First-principles data

crystal  symmetry  case  method  remark  result  measured
wurtzite indium arsenide  -  -  GGA-PBEsol  without LO-TO splitting  ω$_{max}$(Γ) 210 cm⁻¹  InAs (P63mc): highest zone-centre phonon 217.2 cm⁻¹ (nanostructure, 78 K, Raman scattering)
titanium nitride  -  at the lattice parameters of VN  GGA-PBE  -  B$_0$ 406 GPa  unstrained TiN (rock-salt, Fm-3m): bulk modulus 318 GPa
ZnHg$_6$S$_7$  I-4m2  under an applied pressure of 2 GPa  Stillinger-Weber (force field)  -  V/N 23.6 A^3/atom  -
B2 ScRu  Pm-3m  -3.6% uniaxial strain along [001]  GGA-PBE  -  DOS near E$_F$ (about ±0.2 eV) 0.928 states/eV per atom; mean magnitude of the group velocity on the Fermi surface 5.057 10⁵ m/s; elastic strain energy 14.36 meV atom⁻¹; longitudinal stress in uniaxial tension (+) or compression (−) -7.873 GPa  -
ZnTlY$_3$P$_4$  P-43m  under an applied pressure of 2 GPa  GGA-PBE  -  cell parameter a 6.388 angstrom; mass density 4.207 g/cc; average nearest-neighbor distance 2.619 angstrom; shortest Zn nearest-neighbour distance 2.494 angstrom; d$_{max}$ from Zn to its first coordination shell 2.494 angstrom; dilatation ΔV/V -4.539 %  -
TiS2  -  sheet  LDA  doubtful  workfunction 5.94 eV  -
TaInK$_4$Cl$_{12}$  R-3m  (0001) plane strained biaxially by +1.5%  GGA-PBEsol  -  cell parameter a 7.149 angstrom; unit cell dimension c 34.84 angstrom; mass density 2.835 g/cc; average nearest-neighbor distance 2.592 angstrom; shortest Ta nearest-neighbour distance 2.356 angstrom; d$_{max}$ from Ta to its first coordination shell 2.356 angstrom  -
MoZrSeSTe$_2$  P3m1  at the lattice parameters of WMoSeSTe$_2$  LDA  -  DOS near E$_F$ (about ±0.2 eV) 0.609 states/eV per atom  -
elpasolite Cs2LiYCl6  Fm-3m  +2% uniaxial strain along [110]  GGA-PBEsol  -  elastic strain energy 1.038 meV atom⁻¹; longitudinal stress in uniaxial tension (+) or compression (−) 0.582 GPa  -
CdSnO3  R32  +1.5% uniaxial strain along [1-100]  GGA-PBEsol  -  elastic strain energy 1.095 meV atom⁻¹; longitudinal stress in uniaxial tension (+) or compression (−) 1.900 GPa  -
MoNbN$_2$  P-6m2  (0001) plane strained biaxially by +2%  GGA-PBE  -  DOS near E$_F$ (about ±0.2 eV) 0.485 states/eV per atom; mean magnitude of the group velocity on the Fermi surface 3.738 10⁵ m/s; elastic strain energy 16.51 meV atom⁻¹; mean in-plane normal stress in the tension-positive convention 12.21 GPa  -
Bi$_5$Sb$_3$Se$_{12}$  Pm  -  r2SCAN+D3(BJ)  -  V/N 28.1 A^3/atom  -
PtCo$_3$Fe$_4$  Cmmm  -  GGA-PBE  -  mass density 10.08 g/cc; average nearest-neighbor distance 2.483 angstrom; cell parameter a 5.879 angstrom; lattice parameter b 11.62 angstrom; unit cell dimension c 2.871 angstrom; average nearest-neighbor distance at the 14-coordinate Pt site 2.734 angstrom  -
Sn3As2  Pn-3m  on the lattice of Zn3As2  GGA-PBE  -  DOS near E$_F$ (about ±0.2 eV) 0.296 states/eV per atom  -
ScAlN2  C2/m  -  GGA-PBEsol  -  V/N 9.8 A^3/atom  -
Mg$_3$HgS$_3$Se  P3m1  -  MACE-MPA-0 (machine-learned potential)  -  V/N 25.2 A^3/atom  -
ordered Sc$_{0.75}$Al$_{0.25}$N  P4/mmm  uniaxial [110] strain of +2.4%  GGA-PBEsol  -  ⟨ε$_⊥$⟩ -0.488 %  -
AlIn$_2$ScO$_6$  Cm  uniaxial [100] strain of -1%  GGA-PBE  -  theoretical bandgap energy 2.13 eV  -
BeTiCTe  I212121  -  GGA-PBE  -  DOS near E$_F$ (about ±0.2 eV) 0.574 states/eV per atom  -
silicon carbide  P3m1  uniaxial [0001] strain of +2%  GW (G0W0@PBE)  -  theoretical smallest direct gap 3.787 eV  unstrained SiC (3C, F-43m): smallest direct gap 6.0 eV (298 K)
In$_4$Te$_2$SeS  P3m1  -  PBE+D3(BJ)  without LO-TO splitting  ω$_{max}$(Γ) 227 cm⁻¹  -
Ga2PN  Ima2  Ima2 order  GGA-PBEsol  -  ΔH$_f$ -0.25 eV atom⁻¹  -
barium iron tantalate  P4/mmm  (001) plane strained biaxially by -3%  GGA-PBE  not the ground state  DOS near E$_F$ (about ±0.2 eV) 0.212 states/eV per atom; spin polarization near E$_F$ -51.08 %; maximum local spin moment 3.237 μB; elastic strain energy 24.12 meV atom⁻¹; mean in-plane normal stress in the tension-positive convention -9.396 GPa  -
MnTi$_2$Sr$_3$O$_9$  P6$_3$/mmc  -  r²SCAN  -  magnetic moment 0.20 Bohr magnetons per atom  -